Simulation summary

When hexagonal InTe (indium(II) telluride) [P6_3/mmc] (using the InSe cell parameters) is calculated with LDA, the calculated E_gap is 0.00 eV. As measured, unstrained InTe (tetragonal TlSe-type, I4/mcm) has a band gap of 0.4 eV (77 K, scanning tunnelling spectroscopy). We ran MACE-MPA-0 (machine-learned potential) on cubic RbPbBr3 [Pm-3m] (on the lattice of CsPbBr3) and found that its incompressibility is 19 GPa. When tetragonal WTeO6 [P4/mmm] is calculated with MACE-MPA-0 (machine-learned potential), the elastic modulus C44 is 65.54 GPa, the Poisson's ratio (Hill) is 0.228, the longitudinal sound velocity v_l (polycrystalline) is 7.277 km/s, the v_t (polycrystal) is 4.320 km/s and the Debye temperature derived from elastic moduli is 588.0 K. When trigonal GaAlNSb [P3m1] (using the GaAlNAs cell parameters) is calculated with vdW-DF-cx, the electronic DOS in a window of about ±0.2 eV centered on the Fermi energy is 0.309 states/eV per atom and the mean Fermi speed is 5.173 10⁵ m/s. When a nanosheet of SnSe (stannous selenide) is calculated with WC (remark: doubtful), the electron affinity (EA) is 4.03 eV. We ran HSE06@PBE on monoclinic ordered Cd0.75Zn0.25S [Pm] (-1% (001) biaxial strain) and found that its calculated E_g^dir is 2.184 eV. We ran AM05+U on monoclinic CuGaSSe [Cc] and found that its orientationally averaged effective hole mass (harmonic average) is 0.303 m_0. When B20 AlPt is calculated with PBEsol, the calculated E_gap is 0.00 eV. Experiment gives it a band gap of 0 eV (a metal, no gap). We ran rev-vdW-DF2 on cubic ordered Mg0.5Zn0.5Sc2O4 [F-43m] and found that its orientationally averaged effective hole mass (harmonic average) is 1.070 m_0. When SiGe5N8 [Pm] is calculated with PBEsol, the conduction-band effective mass is 0.29 m_0. When a nanosheet of Bi2SeTe2 is calculated with r²SCAN (remark: doubtful), the electron affinity (EA) is 4.87 eV. When Al4PAs3 [Pmm2] is calculated with GFN1-xTB (tight binding), the cell volume per atom is 21.5 Å^3/atom. We ran PBEsol on trigonal Hf2TiC3 [P-3m1] and found that its density is 10.64 g/cc, its nearest-neighbor distance averaged over all atoms is 2.243 angstrom, its lattice parameter a is 3.194 angstrom, its cell length c is 7.787 angstrom and its average Ti-site bond length (6 nearest neighbors) is 2.207 angstrom. When monoclinic ordered Al0.5Ga0.5As [Pm] is calculated with GFN1-xTB (tight binding), the cell volume per atom is 22.8 Å^3/atom. We ran r²SCAN on monoclinic ordered Hf0.4Zr0.6O2 [C2/m] (+3% [001]/[010] shear strain) and found that its calculated E_g^dir is 4.122 eV. We ran HSE06@PBE on monoclinic ordered Sn0.25Ge0.75S0.5Se0.5 [Pm] (-0.8% (001) biaxial strain) and found that its calculated E_g^dir is 1.559 eV. When cubic antiperovskite Ca3SnO (under biaxial strain of +1.5% in the (001) plane, other dimensions fixed) is calculated with PBEsol, the calculated E_gap is 0.00 eV. We ran PBE+D3 on rhombohedral ZnGeN2 (zinc germanium dinitride) [R-3m] and found that its conduction-band effective mass is 0.41 m_0. When hexagonal MgZn2O3 [P6_3mc] is calculated with BLYP, the E − E(P3m1 order, 17% unlike pairs) is -2.669 meV atom⁻¹. When monoclinic Ti3GeO8 [Cm] is calculated with HSEsol, the calculated E_gap is 4.21 eV. We ran PET-MAD-S 1.6+D3(BJ) (machine-learned potential) on monoclinic CuGaCl2Br2 [Cm] (remark: without LO-TO splitting) and found that its highest phonon wavenumber at q = 0 (without LO–TO splitting) is 277 cm⁻¹. When a sheet of Hf2ZrTiN4Br4 is calculated with HSE06 (remark: doubtful), the ionization potential is 7.09 eV. We ran PBEsol on Sc6InN7 [C2/m] and found that its cell volume per atom is 11.3 Å^3/atom. We ran PET-OMat-S (machine-learned potential) on T′-praseodymium cuprate (+2.4% (001) biaxial strain) and found that its cell volume per atom is 14.7 Å^3/atom. When unstrained Pr2CuO4 (I4/mmm) is measured, the volume is 13.69 Å³/atom (diffraction).